Crystal & Space group & Case & Functional & Remark & Result & measured \\
\hline
CaNi2As2 & I4/mmm & - & DFT (r2SCAN) & - & lowest optical vibration at Γ 34 cm⁻¹; highest vibration at Γ, without the longitudinal shift 241 cm⁻¹ & - \\
Na2CuAlSb2 & P-4m2 & - & DFT (r2SCAN) & - & energy of formation -0.36 eV per atom & - \\
NaRhSn & Pnma & - & DFT (PBEsol) & - & density 6.62 g/cm³; states at Fermi level 0.41 per eV per atom & - \\
ScRhH & Pmma & - & DFT (r2SCAN) & - & net moment 0.00 μB per atom & - \\
CdSbSe2I & C2/m & - & hybrid DFT (HSE06) & - & computed band gap 1.81 eV & - \\
Hg(SCN)2 (mercury dithiocyanate) & C2/m & - & DFT (r2SCAN) & - & density 3.65 g/cm³; energy above competing phases 358 meV/atom; cohesive energy 4.17 eV/atom & density 3.71 g/cm³ \\
Sr2H3I & P-3m1 & - & r²SCAN+rVV10 & - & energy of formation -1.04 eV per atom & - \\
Ba2Ag3Cd & Imm2 & - & DFT (r2SCAN) & - & net moment 0.00 μB per atom & - \\
Li5BCH2 & P-6m2 & - & DFT (r2SCAN) & - & resistivity at 300 K 19.1 μΩ cm & - \\
Lu2ZrSb2 & Pnma & - & r²SCAN+rVV10 & - & density 8.88 g/cm³; energy above competing phases 130 meV/atom; cohesive energy 5.03 eV/atom; states at Fermi level 0.66 per eV per atom & - \\
BaNdO(BO3) & P-62m & - & DFT (r2SCAN) & - & largest coupling of a longitudinal thickness vibration 2.4 %; largest longitudinal piezoelectric strain coefficient 7.9 pC/N; largest longitudinal piezoelectric stress coefficient 0.84 C/m²; largest transverse coefficient e31,f of a clamped film 1.13 C/m²; largest longitudinal piezoelectric voltage coefficient 41.7 mV m/N; largest harvesting figure e31,f²/ε 7.1 GPa & - \\
delafossite LuAgO2 & - & - & hybrid DFT (HSE06) & - & net moment 0.00 μB per atom & - \\
alpha-Na2MgPb & - & wavelength: 250, thickness: 10 & DFT (PBEsol) & - & share of sunlight that a flat surface absorbs 43 %; transmittance of daylight through a film 10 nm thick 26 %; width of the hyperbolic range of photon energy 0.00 eV; contrast of the reflectance between polarisations at 250 nm 15 points & - \\
HgZnGeS4 & I-4 & - & r²SCAN with independent particles and HSE06's gap, at long wavelengths & - & long-wave birefringence by independent particles 0.057; long-wave refractive index by independent particles 2.42 & - \\
TlIF6 & R-3 & - & hybrid DFT (HSE06) & - & computed least direct gap 4.86 eV & - \\
Cs2P3 & Fmmm & - & r²SCAN+rVV10 & - & volume 35.0 Å³ per atom & volume 35.29 Å³/atom (diffraction) \\
InBO2 & P21 & - & r²SCAN+rVV10 & - & static permittivity 10.9 & - \\
Ca2OsH6 & Fm-3m & - & hybrid DFT (HSE06) & - & computed least direct gap 4.00 eV & - \\
SrSn3 & P4mm & - & anisotropic Eliashberg theory in r²SCAN & - & superconducting temperature by anisotropic Eliashberg theory in r2SCAN 2.4 K & - \\
Cs2NaBiCl6 & Fm-3m & - & a fit to the RPA's screening (on r²SCAN's bands) & - & inverse range of the screening 1.22 Å⁻¹ & - \\
SiH2 & Pnma & - & r²SCAN+rVV10 & - & energy of formation 0.03 eV per atom & - \\
TaNbO4Cl2 & Pm & - & HSE06+D3 & - & volume 15.5 Å³ per atom & - \\
SmTm & Fd-3m & - & PBEsol, at 300 K with vibrations & - & volume at 300 K with vibrations by PBEsol 30.15 Å³ per atom & - \\
TaOCl2 (tantalum oxydichloride) & C2/m & - & DFT (r2SCAN) & - & computed band gap 1.15 eV & - \\
Li2RhAl & F-43m & - & DFT (r2SCAN) & - & energy of formation -0.48 eV per atom & - \\
MgIn3 & I4/mmm & - & DFT (r2SCAN) & - & energy of formation -0.07 eV per atom & - \\
Re5RuB2 & Cm & - & DFT (r2SCAN) & - & energy of formation -0.22 eV per atom & - \\
HgCl (mercury monochloride) & R3m & - & HSE06+D3 & - & net moment 0.00 μB per atom & - \\
Ba2GaBi & Amm2 & - & DFT (r2SCAN) & - & energy of formation -0.79 eV per atom & - \\
Li2TaSbO6 & R3 & - & hybrid DFT (HSE06) & - & computed least direct gap 5.32 eV & - \\
Sm3NbO7 & Ama2 & - & DFT (r2SCAN) & 4f moments left out & net moment 0.00 μB per atom & - \\
Bi2InSe4I & R3m & - & DFT (r2SCAN) & - & density 6.17 g/cm³; energy above competing phases 24 meV/atom; cohesive energy 2.80 eV/atom & - \\